| compound | space group | system | measured | method | remark | result |
|---|---|---|---|---|---|---|
| Ru2RhAl3 | P-3m1 | - | - | WC | doubtful: it includes the strain energy of another functional's geometry | energy of formation -0.79 eV/atom |
| AlHf<sub>2</sub> | P6<sub>3</sub>/mmc | - | - | PET-OMAD-S (machine-learned potential) | - | energy of formation -0.29 eV/atom |
| Ba6PN2 | P-1 | neutral Ba vacancy (next to 2 N and 1 P), 36-atom cell, from the pure elements | - | PBEsol | doubtful: it relaxed to a cell whose proportions differ from the given one's by over 8% | defect formation energy 1.18 eV |
| Pd7Cu4Ga | P-3m1 | Ag substituting for Pd (next to 6 Cu and 8 Pd), 1 in 21 | - | r2SCAN | - | lattice constant a 4.270 Å; lattice constant c 10.47 Å; mean distance from the doped site to its 14 nearest neighbours 2.801 Å; change in volume per atom 0.406 % |
| ordered In<sub>0.125</sub>Ga<sub>0.25</sub>Al<sub>0.625</sub>N | Pmm2 | neutral vacancy on the N sublattice (site 3 of 6), 32-atom supercell | - | r2SCAN | - | mean outward shift of the defect site's first shell of neighbours -0.002 Å; largest shift of a host atom 0.267 Å |
| Al<sub>5</sub>Ru<sub>4</sub>Ge | Cmmm | - | - | r2SCAN-L | - | density of states within about 0.4 eV of the Fermi level 0.214 states/eV per atom |
| TcBr<sub>3</sub> | Pmmn | neutral vacancy on the Tc sublattice, bromine-rich, 32 atoms/cell | - | LDA | doubtful: it includes the strain energy of another functional's geometry | defect formation energy -1.69 eV |
| TaRu3Si2 | P4/mmm | neutral Ta-on-Ru antisite (14-fold site), 24-atom cell | - | r2SCAN | - | mean outward shift of the defect site's first shell of neighbours 0.043 Å; largest shift of a host atom 0.085 Å |
| InGaZnO4 | R3m | Rh substituting for Ga, 1 in 4 | undoped InGaZnO4 (R-3m): band gap 3.27 eV (powder, optical gap) | PBEsol | doubtful | calculated widest gap near the Fermi level 0.268 eV |
| Ru<sub>5</sub>TiSi<sub>4</sub> | P4/mmm | (101)-oriented surface, 5.8 Å slab | - | r2SCAN | - | density of states within about 0.2 eV of the Fermi level 0.595 states/eV per atom |
| Sn<sub>3</sub>InNi<sub>4</sub>Cu<sub>8</sub> | I4mm | - | - | r2SCAN | - | density of states within about 0.4 eV of the Fermi level 0.432 states/eV per atom; energy of mixing from Cu2NiSn and Cu2NiIn in the P4/nmm structure 0.348 meV/atom |
| Rh<sub>2</sub>BaGeP | I4mm | (100)-oriented surface, 8.0 Å slab | - | HSE06 | - | density of states within about 0.2 eV of the Fermi level 0.324 states/eV per atom |
| Pb<sub>4</sub>Al<sub>4</sub>Pd<sub>3</sub>Ni | P-43m | - | - | r2SCAN | - | density of states within about 0.4 eV of the Fermi level 0.317 states/eV per atom; energy of mixing from NiAlPb and PdAlPb in the F-43m structure 0.850 meV/atom |
| Fe<sub>7</sub>W<sub>6</sub> mu phase | - | (10-11)-oriented surface, 12.0 Å slab | - | r2SCAN | - | density of states within about 0.2 eV of the Fermi level 0.879 states/eV per atom; spin polarisation near the Fermi level -8.92 %; largest spin moment on one atom 3.262 μB |
| Fr2AgAuCl6 | I4/mmm | neutral Cl vacancy (next to 1 Ag), 30-atom cell | - | r2SCAN | doubtful | net spin moment of the cell 0.106 μB; largest spin moment on one atom 0.047 μB |
| Sn<sub>3</sub>AuSb | P2<sub>1</sub>/c | (010)-oriented surface, 8.9 Å slab | - | HSE06 | doubtful: it includes the strain energy of another functional's geometry | surface energy 0.39 J/m2 |
| InAg<sub>2</sub>Zr | Fm-3m | (110)-oriented surface, 9.5 Å slab | - | LDA | doubtful: it includes the strain energy of another functional's geometry | surface energy 1.53 J/m2 |
| Zr2CoGa3 | P63/mmc | - | - | r2SCAN | - | lattice constant a 5.214 Å; lattice constant c 8.116 Å; density 7.831 g/cm³; mean distance to the nearest neighbour 2.668 Å; shortest distance between two atoms 2.522 Å |
| HfGe<sub>5</sub>N<sub>8</sub> | R-3m | neutral vacancy on the N sublattice (next to 4 Ge), 28-atom supercell | - | r2SCAN | - | mean outward shift of the defect site's first shell of neighbours 0.031 Å; largest shift of a host atom 0.071 Å |
| Y<sub>4</sub>ZnC<sub>2</sub>Bi | P-6m2 | (11-20)-oriented surface, 9.1 Å slab | - | optPBE-vdW | doubtful: it includes the strain energy of another functional's geometry | surface energy 1.10 J/m2 |
| Nb2PtGa3 | P63/mmc | (10-10) surface, 13.4 Å film | - | PET-MAD-S 1.6 (machine-learned potential) | - | surface energy 1.72 J/m2 |
| Ti2Pt2In | - | (100) film, about 7 Å thick (on the ordered crystal's own axes), with Au for the outermost Pt | - | r2SCAN | - | work function 4.39 eV |
| Co5CuGa4 | P4/mmm | - | - | PBEsol | - | bulk modulus 201 GPa |
| Cu<sub>2</sub>NiPt | I-4m2 | - | - | EAM (force field) | - | shear modulus (Hill average) 59.72 GPa; Young's modulus (Hill average) 161.1 GPa; elastic constant C11 212.8 GPa; elastic constant C12 148.3 GPa; elastic constant C13 161.2 GPa; elastic constant C33 236.6 GPa |
| InAl<sub>2</sub>YN<sub>4</sub> | P2/m | - | - | HSE06 | - | calculated band gap 2.71 eV |
| CuBaAs | I4<sub>1</sub>md | - | - | PBEsol | - | volume 24.2 Å³/atom |
| Al<sub>4</sub>Ni<sub>2</sub>Co | C2/m | (100)-oriented surface, 4.4 Å slab | - | WC | - | calculated band gap 0.00 eV |
| In5NP3As | Cm | (010) surface, 6.1 Å film | - | PBEsol | - | surface energy 0.71 J/m2 |
| Mo<sub>2</sub>ZrSe<sub>4</sub>Te<sub>2</sub> | Cm | 2D slab, number of layers: 2 | - | HSE06+D3(BJ) | - | calculated band gap 0.00 eV |
| ordered Al<sub>0.375</sub>Ga<sub>0.625</sub>As<sub>0.875</sub>Sb<sub>0.125</sub> | Pm | - | - | MACE-MPA-0+D3(BJ) (machine-learned potential) | - | transverse speed of sound in a polycrystal 2.650 km/s; elastic Debye temperature 307.7 K |
| Ti<sub>6</sub>C<sub>3</sub>N<sub>2</sub> | C2/m | O substitutional on C (site 1 of 2), 1 in every 9 substituted | - | r2SCAN | - | lattice constant a 5.269 Å; lattice constant b 9.089 Å; lattice constant c 5.230 Å; mean distance from the doped site to its 6 nearest neighbours 2.158 Å; change in volume per atom -0.451 % |
| Zn<sub>2</sub>BeMgTe<sub>4</sub> | P3m1 | (11-20)-oriented surface, 10.6 Å slab | - | r2SCAN+SOC | doubtful: it includes the strain energy of another functional's geometry | surface energy 0.25 J/m2 |